Calculated properties

crystal	space group	case	method	volume [Å³ per atom]	experiment
TiCuAl4	Cmmm	-	DFT (r2SCAN)	18.0	-
polar orthorhombic HfO2	Pca21	-2% biaxial strain in the (100) plane	SCAN+rVV10	10.5	unstrained HfO2 (P21/c): volume = 11.53 Å³/atom (diffraction)
cinnabar (HgS)	P3221	-0.75% uniaxial strain along [0001]	r2SCAN+D3(BJ)	24.1	unstrained HgS (P3221): volume = 23.55 Å³/atom (diffraction)
SrZrO3	C2/m	-	PET-OMat-S (machine-learned potential)	15.7	SrZrO3 (Pnma): volume = 13.79 Å³/atom (diffraction)
ordered Ba0.5Sr0.25Ca0.25O	P2/m	-	DFT-PBEsol	17.8	-
Au4Al2Sn3BiSb2	I-42m	-	r2SCAN+SOC	24.4	-
TaReS3Se	P3m1	-	DFT (LDA)	18.3	-
FeCoPt2	P4/mmm	-	PET-OMat-S (machine-learned potential)	13.1	-
MoN	P63/mmc	+0.5% uniaxial strain along [0001]	r2SCAN+D3(BJ)	9.9	unstrained MoN (P63mc): volume = 10.01 Å³/atom (diffraction)
Y2S2Te	Immm	-	DFT-PBEsol	29.2	-
Ag2ZnSiSeS3	P1	-	hybrid DFT (HSE06)	21.8	-
Mg2Si	Fm-3m	+2.4% uniaxial strain along [001]	r2SCAN+rVV10	21.4	unstrained Mg2Si (Fm-3m): volume = 21.34 Å³/atom (diffraction)
Ba2AuCuAs2	Amm2	-	r2SCAN+rVV10	26.0	-
CaBi2O6	P-31m	-	PET-OMat-S (machine-learned potential)	15.5	-
V4Mo	R-3m	at 12 GPa	hybrid DFT (HSE06)	12.8	-
CsAt	Pm-3m	-	r2SCANh	52.4	-
Li6S2Se	I4/mmm	-0.75% biaxial strain in the (001) plane	PET-OMAD-S+D3(BJ) (machine-learned potential)	14.7	-
ordered In0.8Ga0.2As0.2Sb0.8	R3m	at 4.5 GPa	HISS	29.6	-
Sr2TiRuO6	I4/m	-	DFT (r2SCAN)	12.0	-
SO2	Aea2	-	optB88-vdW	17.2	volume = 18.45 Å³/atom (143 K, diffraction)
BaPbHf2O6	Imm2	-	DFT-PBEsol	14.3	-
Y2PtZn	Amm2	-	hybrid DFT (HSE06)	22.9	-
InSbV2O8	P2	-	hybrid DFT (HSE06)	19.9	-
KSrCO3F	P-6m2	-2% biaxial strain in the (0001) plane	DFT (LDA)	14.4	unstrained KSrCO3F (P-6m2): volume = 16.07 Å³/atom (293 K, diffraction)